First-principles data

Crystal & Space group & System & Functional & Volume [Å³/atom] & experimental value \\
\hline
ordered SnS$_{0.5}$Te$_{0.5}$ & Pm & (010) biaxial strain, ε = +0.75% & PBEsol & 29.3 & - \\
ordered W$_{0.75}$Mo$_{0.25}$S$_{2}$ & P$\bar{6}$m2 & (0001) biaxial strain, ε = +1.2% & GFN1-xTB (tight binding) & 17.5 & - \\
Nb2InC MAX phase & P63/mmc & - & r2SCAN & 15.8 & - \\
mohite (SnCu$_{2}$S$_{3}$) & - & (001) biaxial strain, ε = -1% & PBE & 20.4 & unstrained SnCu2S3 (Cc): volume 20.11 Å³/atom (diffraction) \\
Bi$_{2}$MnCa & P4/nmm & (110) biaxial strain, ε = -1% & PET-OMat-S (machine-learned potential) & 27.5 & unstrained Bi2MnCa (P4/nmm): volume 28.05 Å³/atom (diffraction) \\
LiAg3 & I4/mmm & +1% biaxial strain in the (001) plane & PBE & 17.3 & - \\
VTiO$_{3}$ & R3c & (10$\bar{1}$0) biaxial strain, ε = -1% & PET-OMat-S+D3(BJ) (machine-learned potential) & 10.6 & - \\
Ni2GeSi & Pmn21 & -3.6% uniaxial strain along [100] & SevenNet-0 (machine-learned potential) & 12.9 & - \\